Simulation summary

## rock-salt lithium fluoride, at 20 GPa
PBE0 results
calculated lowest direct band-gap energy E_dir: 14.32 eV
experiment: LiF (Fm-3m) at ambient pressure: band gap 14.0 eV

## zinc-blende indium phosphide (No. 216), uniaxially strained by +1.5% along [001]
GW (G₀W₀@PBE) results
calculated lowest direct band-gap energy E_dir: 1.222 eV
experiment: unstrained InP (zincblende, F-43m): band gap 1.34 eV (300 K)

## ScInN2 (P4/mmm), -3% biaxial strain in the (001) plane
DFT-HSE06 results
calculated lowest direct band-gap energy E_dir: 2.179 eV

## MgZnSSe (No. 25), +0.8% isotropic strain within the (010) plane
HSE06@PBE results
calculated lowest direct band-gap energy E_dir: 3.086 eV

## GaAl2NP2 (P3m1), -2.25% biaxial strain in the (0001) plane
optB88-vdW results
remark: doubtful: the gap is so narrow that the bands may be crossed or inverted
calculated lowest direct band-gap energy E_dir: 0.080 eV

## AlBN2 (No. 156), uniaxially strained by -0.75% along [1-100]
HSE06@PBE results
calculated lowest direct band-gap energy E_dir: 6.558 eV

## strontium telluride (SrTe) (No. 225), in the unit cell of BaTe
GW (G₀W₀@PBE) results
calculated lowest direct band-gap energy E_dir: 3.452 eV
experiment: unstrained SrTe (Fm-3m): smallest direct gap 3.6 eV (optical spectroscopy)

## rutile germanium dioxide, TiO2 (rutile) type input geometry
WC+SOC results
calculated lowest direct band-gap energy E_dir: 1.529 eV
experiment: band gap 4.6 eV (rutile)

## GeSiC2 (No. 160)
DFT-r2SCAN results
calculated lowest direct band-gap energy E_dir: 2.382 eV

## cubic sodium sulfide, +3% isotropic strain within the (110) plane
GW (G₀W₀@PBE) results
calculated lowest direct band-gap energy E_dir: 4.002 eV

## cubic aluminum antimonide, uniaxially strained by +1.5% along [110]
PBE+D3 results
calculated lowest direct band-gap energy E_dir: 1.280 eV
experiment: unstrained AlSb (F-43m): smallest direct gap 2.32 eV

## half-Heusler LiMgP
GW (G₀W₀@PBE) results
calculated lowest direct band-gap energy E_dir: 3.482 eV

## NaCl-type calcium sulfide
GW (G₀W₀@PBE) results
calculated lowest direct band-gap energy E_dir: 5.012 eV
experiment: smallest direct gap 5.34 eV (NaCl type, single crystal, 2 K, direct gap at X point)

## zinc-blende AlP (F-43m)
HSE06@PBE results
calculated lowest direct band-gap energy E_dir: 4.158 eV
experiment: smallest direct gap 3.62 eV (zincblende, 300 K, excitonic gap, photoluminescence)

## TiPtSi (F-43m), on the lattice of HfPtSi
revTPSS results
calculated lowest direct band-gap energy E_dir: 1.698 eV

## w-boron nitride (No. 186)
HSE06+D3(BJ) results
calculated lowest direct band-gap energy E_dir: 9.970 eV
experiment: BN (hexagonal layered, P63/mmc): smallest direct gap 6.36 eV (film, 300 K, photocurrent excitation spectroscopy)

## SiGe (No. 156)
DFT-r2SCAN results
calculated lowest direct band-gap energy E_dir: 1.388 eV

## zinc-blende BeS (F-43m), +3% uniaxial strain along [111]
GW (G₀W₀@PBE) results
calculated lowest direct band-gap energy E_dir: 6.671 eV

## SrAlSiH (P3m1)
HSE06@PBE results
calculated lowest direct band-gap energy E_dir: 1.757 eV

## silver aluminum sulfide (AgAlS2) (No. 156), uniaxially strained by +1.5% along [0001]
DFT-r2SCAN results
calculated lowest direct band-gap energy E_dir: 2.190 eV
experiment: unstrained AgAlS2 (chalcopyrite, I-42d): band gap 3.13 eV

## rock-salt lead selenide
GW (G₀W₀@PBEsol) results
calculated lowest direct band-gap energy E_dir: 0.588 eV
experiment: smallest direct gap 0.29 eV (rocksalt, 300 K, direct)

## PbZnSe2 (No. 115)
GW (G₀W₀@PBE) results
calculated lowest direct band-gap energy E_dir: 1.728 eV

## MgZnO2 (No. 123), +2.4% isotropic strain within the (001) plane
HSE06@PBE results
calculated lowest direct band-gap energy E_dir: 4.291 eV
experiment: MgZnO2 (alloy, P63mc): band gap 4.5 eV (film)

## cubic antiperovskite Na3OCl, +1.5% isotropic strain within the (001) plane
DFT-r2SCAN results
calculated lowest direct band-gap energy E_dir: 2.621 eV